Simulation summary

[DFT (LDA)] ordered NiGe0.5Si0.5 (space group P21, #4), (100) surface plane, 13.6 Å thick layer: surface energy = 0.8 J/m²
[SevenNet-0+D3(BJ) (machine-learned potential)] ordered Sn0.5Si0.5O2 (space group Cmmm, #65): formation energy = -2.2 eV per atom
[DFT-PBEsol] ordered AlAs0.5Sb0.5 (space group R3m, #160), (11-20) surface plane, 6.3 Å thick layer: electron affinity = 5.0 eV
[WC] rhombohedral elemental antimony, (0001) surface plane, 11.0 Å thick layer (remark: doubtful: it includes the strain energy of another functional's geometry): surface energy = 0.3 J/m²
[DFT-r2SCAN] ordered Mg0.2Zn0.8Te (space group R3m, #160), (11-20) surface plane, 4.3 Å thick layer: electron affinity = 3.1 eV
[DFT-PBE] anatase (titania): volume = 12 Å³ per atom; vs experiment: volume 12.01 Å³/atom (diffraction)
[DFT-r2SCAN] Mg5 Se7 Zn2 (space group Immm, #71): formation energy = -1.2 eV per atom
[r2SCAN+rVV10] C (carbon) (space group R-3m, #166): volume = 9 Å³ per atom; vs experiment: C (Fd-3m): volume 5.67 Å³/atom (293 K, diffraction)
[DFT (LDA)] ordered Ta0.5Nb0.5Ru (space group P4/mmm, #123), (110) surface plane, 8.6 Å thick layer: density of states within about 0.2 eV of the Fermi level = 0.964 states/eV per atom
[DFT-r2SCAN] B1 hafnium mononitride (remark: doubtful: it includes the strain energy of another functional's geometry): formation energy = -1.9 eV per atom; vs experiment: formation enthalpy -369.3 kJ/mol (298 K)
[PBE+D3(BJ)] ordered AlP0.5As0.5 (space group R3m, #160), (11-20) surface plane, 7.9 Å thick layer (remark: doubtful: it includes the strain energy of another functional's geometry): surface energy = 1.0 J/m²
[DFT (LDA)] 2H-NbS2 (space group P63/mmc): density of states within about 0.2 eV of the Fermi level = 0.872 states/eV per atom